{"compound": "H2PbAlO2F3", "space_group": "P-1", "method": "AM05", "calculated band gap [eV]": 4.46}
{"compound": "alpha-lithium aluminum oxide", "system": "biaxially strained by +0.75% in the (0001) plane", "method": "GGA-PBE", "calculated band gap [eV]": 6.25}
{"compound": "CoCuSbP", "space_group": "P3m1", "system": "+1% biaxial strain in the (11-20) plane", "method": "r2SCAN meta-GGA", "calculated band gap [eV]": 0.00}
{"compound": "OsFeNi6", "space_group": "C2/m, no. 12", "method": "GGA-PBE", "calculated band gap [eV]": 0.00}
{"compound": "Sn3Ge3N8", "space_group": "C2, no. 5", "system": "under uniaxial strain of -0.5% in the [100] direction", "method": "GGA-PBE", "calculated band gap [eV]": 0.41}
{"compound": "Hg2AsCl", "space_group": "P3m1, no. 156", "method": "HSEsol", "calculated band gap [eV]": 0.00}
{"compound": "SnGeSeTe", "space_group": "Pm", "method": "HSE06 hybrid DFT", "calculated band gap [eV]": 0.91}
{"compound": "CuSn2", "space_group": "I4/mmm, no. 139", "method": "DFT-LDA", "calculated band gap [eV]": 0.00}
{"compound": "Hf2SnSiO8", "space_group": "I-4m2", "system": "+3% biaxial strain in the (001) plane, other dimensions held", "method": "LAK", "calculated band gap [eV]": 3.88}
{"compound": "SrSiP", "space_group": "R3, no. 146", "method": "r2SCAN meta-GGA", "calculated band gap [eV]": 0.00}
{"compound": "PbO", "system": "sheet, on the lattice of SnO", "method": "GGA-PBE", "calculated band gap [eV]": 3.13}
{"compound": "MgAl2", "space_group": "Cmcm", "method": "GGA-PBEsol", "calculated band gap [eV]": 0.00}
{"compound": "Bi2Se3 (bismuth(III) selenide)", "system": "sheet", "method": "HSE06@PBE", "calculated band gap [eV]": 1.42}
{"compound": "SnMgO2", "system": "sheet", "method": "GGA-PBEsol", "calculated band gap [eV]": 2.20}
{"compound": "SnGeTe2", "space_group": "P21/m", "method": "HSE06@PBE", "calculated band gap [eV]": 0.40}
{"compound": "rock-salt LiBr", "space_group": "Fm-3m", "method": "HSE06 hybrid DFT", "calculated band gap [eV]": 6.35, "expt.": "band gap = 7.95 eV (NaCl structure)"}
{"compound": "CaF2", "space_group": "Fm-3m", "system": "-1% biaxial strain in the (001) plane", "method": "HSE06@PBE", "calculated band gap [eV]": 9.23, "expt.": "unstrained CaF2 (Fm-3m): band gap = 12.1 eV"}
{"compound": "B2 rubidium chloride", "system": "+1% equibiaxial strain in (110), other strain components zero", "method": "PBEsol+SOC", "calculated band gap [eV]": 4.84, "expt.": "unstrained RbCl (NaCl structure, Fm-3m): band gap = 8.35 eV"}
{"compound": "Li4PbSe2I2", "space_group": "P4/mmm, no. 123", "system": "under uniaxial strain of +3.6% in the [100] direction", "method": "HSE06@PBE", "calculated band gap [eV]": 1.25}
{"compound": "hexagonal caesium cadmium bromide", "system": "+5.4% [11-20]/[1-100] shear strain", "method": "HSE06@PBE", "calculated band gap [eV]": 3.91, "expt.": "unstrained CsCdBr3 (P63/mmc): optical gap = 4.1 eV (experimental value quoted from earlier work)"}
{"compound": "MoReSe4", "system": "sheet, in the MoReS4 lattice", "method": "RPBE", "calculated band gap [eV]": 0.00}
{"compound": "CuMnO2", "space_group": "P4/mmm, no. 123", "method": "PW91", "calculated band gap [eV]": 0.00}
{"compound": "W2S3Se", "system": "sheet, in the Ti2S3Se lattice", "method": "PBEsol+SOC", "calculated band gap [eV]": 0.86}
{"compound": "Sr2SnTiO6", "space_group": "P4/mmm, no. 123", "method": "r2SCAN meta-GGA", "calculated band gap [eV]": 2.24}